{"formula": "SrSnN2", "sg": "No. 122", "case": "lattice parameters set to CaSnN2 values", "xc": "r2SCAN meta-GGA", "computed band gap E_g [eV]": 2.11}
{"formula": "rubidium hexachlorotitanate (Rb2TiCl6)", "sg": "No. 164", "xc": "evGW0@r2SCAN", "computed band gap E_g [eV]": 5.42}
{"formula": "In4Ga2P3As3", "sg": "No. 156", "xc": "HSE06 hybrid DFT", "computed band gap E_g [eV]": 0.77}
{"formula": "KNa2Sb", "sg": "No. 225", "case": "(001) biaxial strain, ε = +0.8%", "xc": "DFT (PBEsol)", "computed band gap E_g [eV]": 0.72, "measured": "KNa2Sb (cubic, AlCu2Mn type, Fm-3m): band gap 1.0 eV (p-type)"}
{"formula": "copper(III) fluoride (CuF3)", "sg": "No. 182", "xc": "HISS", "computed band gap E_g [eV]": 0.00}
{"formula": "Mg2SeS", "sg": "No. 123", "case": "(3+3) SL", "xc": "HSE06 hybrid DFT", "computed band gap E_g [eV]": 3.06}
{"formula": "YAlSbAsO8", "sg": "No. 119", "xc": "HISS", "computed band gap E_g [eV]": 4.41}
{"formula": "calcium pyrovanadate (Ca2V2O7)", "sg": "No. 2", "case": "uniaxial [010] strain of -1.5%", "xc": "DFT-LDA", "computed band gap E_g [eV]": 2.81, "measured": "unstrained Ca2V2O7 (P-1): band gap 2.67 eV (powder, UV-visible absorption edge)"}
{"formula": "Cr3Si-type Ti3Pt", "case": "(111) biaxial strain, ε = +1%", "xc": "MS2", "computed band gap E_g [eV]": 0.00, "measured": "unstrained Ti3Pt (A15, Pm-3n): band gap 0 eV (a metal, no gap)"}
{"formula": "K2Ag2TiS4", "sg": "No. 21", "xc": "HSE12s+SOC", "computed band gap E_g [eV]": 2.60}
{"formula": "ZrTaW2Ge2", "sg": "P4mm", "case": "on the lattice of ZrTaV2Ge2", "xc": "r2SCAN-L", "computed band gap E_g [eV]": 0.00}
{"formula": "Ti2NiAu", "sg": "P4mm", "xc": "HSEsol", "computed band gap E_g [eV]": 0.00}
{"formula": "Ca2CdO3", "sg": "Immm", "xc": "GW (G₀W₀@r2SCAN)", "computed band gap E_g [eV]": 3.64}
{"formula": "Ga4P3Sb", "sg": "No. 121", "xc": "DFT-LDA", "computed band gap E_g [eV]": 0.70}
{"formula": "Nb2Ge", "sg": "No. 189", "xc": "DFT (PBEsol)", "computed band gap E_g [eV]": 0.00, "measured": "Nb2Ge (phase not stated): band gap 0 eV (a metal, no gap)"}
{"formula": "Zr5MoN6", "sg": "P-6m2", "xc": "HSEsol", "computed band gap E_g [eV]": 0.00}